Compound & Symmetry & Case & Method & Remark & Result & observed \\
\hline
vanadyl molybdate (VMoO5) & - & freestanding sheet, uniaxially strained in-plane by +2%, normal to a shortest lattice vector, remaining dimensions unchanged & PBEsol & doubtful & largest spin moment on one atom 0.349 μB & - \\
ZrHf2O6 & P-3m1, no. 164 & - & PBE & - & volume 11 Å³ per atom & - \\
Pd3Pt5Si8 & Pm, no. 6 & - & PBEsol & - & shortest distance from Pd to its first shell of neighbours 2.422 Å; longest distance from Pd to its first shell of neighbours 2.897 Å & - \\
Na2InCrO4 & C2/m & -0.75% biaxial strain in the (001) plane & PBE & - & lattice constant a 10.93 Å; lattice constant b 3.128 Å; lattice constant c 5.507 Å; density 4.945 g/cm³; mean distance to the nearest neighbour 2.154 Å; shortest distance from Cr to its first shell of neighbours 2.063 Å & - \\
WInO3 & Pm-3m, no. 221 & - & PBEsol & without LO-TO splitting & top optical phonon 485 cm⁻¹ & - \\
TaSbO5 & P2/m & +1.2% biaxial strain in the (001) plane & PET-MAD-S 1.6 (machine-learned potential) & - & energy relative to the unstrained cell 5.210 meV/atom; mean in-plane stress, positive in tension 5.686 GPa & - \\
ZnCd4Se5 & Imm2, no. 44 & - & Stillinger-Weber (force field) & - & volume 27 Å³ per atom & - \\
CuAu-ordered copper indium sulfide & - & uniaxial strain ∥ [100]: -2% & PET-OMAD-S (machine-learned potential) & without LO-TO splitting & top optical phonon 302 cm⁻¹ & unstrained CuInS2 (I-42d): highest zone-centre phonon = 328 cm⁻¹ (infrared spectroscopy) \\
AlCuCo & F-43m, no. 216 & - & EAM (force field) & without LO-TO splitting & top optical phonon 265 cm⁻¹ & - \\
Pt2Si3 & P63/mmc & - & revPBE & - & volume 16 Å³ per atom & - \\
PtIrW2 & Pmm2, no. 25 & -0.75% isotropic strain within the (100) plane & r2SCAN & - & density of states within about 0.2 eV of the Fermi level 0.452 states/eV per atom; mean Fermi velocity 5.559 10⁵ m/s; energy relative to the unstrained cell 3.820 meV/atom; mean in-plane stress, positive in tension -5.389 GPa & - \\
Zr3GeO8 & I-42m, no. 121 & uniaxial strain ∥ [110]: -2% & PBE & - & energy relative to the unstrained cell 3.816 meV/atom; uniaxial stress, positive in tension -5.286 GPa & - \\
NaLiCu2O2 & Immm & - & PBEsol & - & calculated band gap 1.5 eV & - \\
ReHfS2Se2 & P-6m2, no. 187 & +1.2% isotropic strain within the (0001) plane & PBE & - & calculated band gap 0.0 eV & - \\
In4AlP3As2 & R3m & - & GFN1-xTB (tight binding) & - & volume 26 Å³ per atom & - \\
NbTiSr2O6 & P4/mmm, no. 123 & - & PBE & - & lattice constant a 4.003 Å; lattice constant c 7.996 Å; density 5.341 g/cm³; mean distance to the nearest neighbour 2.145 Å; shortest distance from Nb to its first shell of neighbours 2.001 Å; longest distance from Nb to its first shell of neighbours 2.012 Å & - \\